Calculated properties

Calculations on NaCl-type mercury sulfide with DFT (r2SCAN) yield an average volume per atom of 21.1 Å^3/atom. Experiment gives HgS (F-43m) a volume of 25.05 Å³/atom (diffraction).

Calculations on LaFeSi [P4/nmm] (-4.5% uniaxial strain along [001], other dimensions held) with DFT (r2SCAN) yield a DOS within ~0.2 eV of EF of 0.875 states/eV per atom, a ΔE vs. the undeformed cell of 7.044 meV per atom and a uniaxial stress (tension positive) of -2.818 GPa.